DFT results

La$_{2}$CuTaN$_{4}$ (P4/mmm)
functional: r²SCAN
V/N: 15.9 A^3/atom

YPtP (P6$_{3}$/mmc)
functional: r2SCAN+rVV10
V/N: 18.8 A^3/atom

SrCdSbH (P4/nmm)
functional: r²SCAN
V/N: 23.4 A^3/atom

Ag4I3Cl (Pm-3m)
functional: r2SCAN+rVV10
V/N: 26.3 A^3/atom

BaMgSbAs (I4/mmm)
functional: r2SCAN+rVV10
V/N: 29.0 A^3/atom

potassium Kurrol's salt (KPO3) (P21/c)
functional: r²SCAN
V/N: 16.2 A^3/atom
lab value: KPO3 (Pnma): volume = 17.11 Å³/atom (diffraction)

BaCrS$_{2}$Br (P4/mmm)
functional: r2SCAN+rVV10
V/N: 23.2 A^3/atom

Fr$_{2}$YAcS$_{4}$ (R$\bar{3}$m)
functional: r²SCAN
V/N: 33.2 A^3/atom